cubic Al1 Nb1 O6 Pb2 [Fm-3m, No. 225] (+2.4% uniaxial deformation along [110]) was studied in HSE06 (remark: doubtful), where its mean electron mass equals 0.30 m_e.
Within PET-OMat-S (machine-learned potential), AuAg [I41/amd] (started as Fddd) is found to have a bulk modulus of 111 GPa.
Within GGA-PBEsol, monoclinic Au2 Pd6 V1 [C2/m, No. 12] is found to have a volume of 15 Å³/atom.
ZrRuSi [Imm2] was studied in r²SCAN, where its volume equals 17 Å³/atom. In experiments on ZrRuSi (P-62m), the volume is 15.78 Å³/atom (diffraction).
double perovskite Ba2UZnO6 ((001)-plane biaxial strain: +4.5%, cell clamped out of plane) was studied in r2SCAN+rVV10, where its energy relative to the unstrained cell equals 42.77 meV/atom and its mean in-plane stress, positive in tension equals 8.810 GPa.
rhombohedral Mg7 S2 Se2 Te3 [R3m, No. 160] was studied in HSE06, where its calculated smallest direct gap equals 2.354 eV.
Within GGA-PBEsol, Sn3PbO8 [Pm] (remark: doubtful: two programs disagree under PBEsol) is found to have a median energy of the optical transitions of 6.898 eV.
triclinic C3H6N8 [P-1, No. 2] (at a pressure of 2 GPa) was studied in rVV10, where its calculated smallest direct gap equals 3.795 eV.
ZnSbAs [P3m1] (-3% biaxial strain in the (0001) plane) was studied in optPBE-vdW, where its density of states within about 0.2 eV of the Fermi level equals 0.370 states/eV per atom, its mean Fermi velocity equals 9.283 10⁵ m/s, its energy relative to the unstrained cell equals 11.88 meV/atom and its mean in-plane stress, positive in tension equals -2.836 GPa.
Mg3MnO4 [Pmmm] (-1.6% biaxial strain in the (010) plane) was studied in PBEsol+DMFT, where its largest lasting moment of a d shell in the paramagnet equals 4.822 μB and its largest instantaneous moment of a d shell equals 4.840 μB.
Within r2SCAN+rVV10, orthorhombic C4H6I2N2Zn [Cmcm, No. 63] (at a pressure of 2 GPa) is found to have a volume of 15 Å³/atom. Experimentally, C4H6I2N2Zn (Cmcm) at ambient pressure has a volume of 17.37 Å³/atom (220 K, diffraction).
VO2 [Fm-3m] (on the lattice of WO2) was studied in r²SCAN, where its net moment equals 0.3 μB/atom.